In experiments on unstrained TiO2 (I41/amd), the volume is 11.37 Å³/atom (298 K, diffraction). We ran GFN1-xTB (tight binding) on anatase TiO2 (I41/amd) (+4.5% biaxial strain in the (110) plane) and found that its atomic volume is 10.8 Å^3/atom. Measurements on NaCl (Fm-3m) find a volume of 22.43 Å³/atom (diffraction). When rock-salt NaCl (Fm-3m) is calculated with WC, the atomic volume is 22.4 Å^3/atom. In the lab, unstrained CaO (Fm-3m) shows a volume of 13.97 Å³/atom (293 K, diffraction). When rock-salt CaO (Fm-3m) (-1.6% uniaxial strain along [111]) is calculated with PET-MAD-S 1.6+D3(BJ) (machine-learned potential), the atomic volume is 13.5 Å^3/atom. Measurements on Nb (Im-3m) find a volume of 18.07 Å³/atom (diffraction). When Nb (Im-3m) is calculated with DFT (LDA), the atomic volume is 17.1 Å^3/atom. When MgO (Fm-3m) at ambient pressure is measured, the volume is 9.33 Å³/atom (298 K, diffraction). We ran DFT-PBE on MgO (Fm-3m) (at 1.5 GPa) and found that its atomic volume is 9.5 Å^3/atom. We ran SevenNet-0 (machine-learned potential) on Hf2CN (P-3m1) and found that its atomic volume is 12.1 Å^3/atom. In the lab, unstrained AgLi (Pm-3m) shows a volume of 15.90 Å³/atom (diffraction). We ran DFT-PBEsol on B2 AgLi (+2% (110) biaxial strain) and found that its atomic volume is 15.3 Å^3/atom. We ran vdW-DF-C09 on AlPSe4 (I-4) and found that its atomic volume is 25.4 Å^3/atom.